Computed values

With PET-OMat-S (machine-learned potential), we obtain for NbRuRhGa (P4mm) (remark: without LO-TO splitting) a highest optical phonon frequency at Γ of 236 cm-1.
With DFT (PBEsol), we obtain for wurtzite MgSe (at 4.5 GPa) (remark: without LO-TO splitting) a highest optical phonon frequency at Γ of 317 cm-1.
Calculations on SrZnSbF (P4/nmm) with DFT (PBEsol) (remark: without LO-TO splitting) yield a highest optical phonon frequency at Γ of 259 cm-1.
Calculations on WRuSi (F-43m) with DFT-LDA (remark: without LO-TO splitting) yield a highest optical phonon frequency at Γ of 322 cm-1.
Calculations on Ru2CuAl (Fm-3m) with PET-MAD-S 1.6 (machine-learned potential) (remark: without LO-TO splitting) yield a highest optical phonon frequency at Γ of 321 cm-1.
Calculations on B2 YZn (Pm-3m) with r2SCAN meta-GGA (remark: without LO-TO splitting) yield a highest optical phonon frequency at Γ of 148 cm-1.
Calculations on HfMoN2 (P-6m2) (on the lattice of HfNbN2) with r2SCAN meta-GGA (remark: without LO-TO splitting) yield a highest optical phonon frequency at Γ of 490 cm-1.
With DFT (PBEsol), we obtain for CdPbSnSe3 (P3m1) (remark: without LO-TO splitting) a highest optical phonon frequency at Γ of 157 cm-1.
Calculations on MgPb2S2Se (I4/mmm) with DFT (PBEsol) (remark: without LO-TO splitting) yield a highest optical phonon frequency at Γ of 267 cm-1.
Calculations on zinc blende BP (at 3 GPa) with DFT (PBEsol) (remark: without LO-TO splitting) yield a highest optical phonon frequency at Γ of 824 cm-1. As measured, BP (zinc blende, F-43m) at ambient pressure has a highest zone-centre phonon of 794 cm⁻¹ (300 K, Raman scattering).
With r2SCAN meta-GGA, we obtain for TiAgAl2 (I-4m2) (remark: without LO-TO splitting) a highest optical phonon frequency at Γ of 328 cm-1.
Calculations on Ag2SiO3 (Cmcm) with PET-OMAD-S (machine-learned potential) (remark: without LO-TO splitting) yield a highest optical phonon frequency at Γ of 1064 cm-1.
With DFT (PBEsol), we obtain for antiperovskite Sc3InB (Pm-3m) (remark: without LO-TO splitting) a highest optical phonon frequency at Γ of 458 cm-1.
Calculations on Lu (P63/mmc) (+2% biaxial strain in the (0001) plane) with r2SCAN meta-GGA (remark: without LO-TO splitting) yield a highest optical phonon frequency at Γ of 129 cm-1.
With PET-OMAD-S (machine-learned potential), we obtain for OsO2 (P42/mnm) (at 7.5 GPa) (remark: without LO-TO splitting) a highest optical phonon frequency at Γ of 765 cm-1. Experimentally, OsO2 (P42/mnm) at ambient pressure has a highest zone-centre phonon of 725 cm⁻¹ (single crystal, 295 K, Raman).
Calculations on Pt2Si (I4/mmm) (+3% biaxial strain in the (001) plane) with DFT (PBEsol) (remark: without LO-TO splitting) yield a highest optical phonon frequency at Γ of 336 cm-1.